First-principles data

r2SCAN+rVV10 run on chalcopyrite CuGaS2 (I-42d) finished: mean atomic volume = 18.4 Å³/atom; vs experiment: volume 18.75 Å³/atom (diffraction)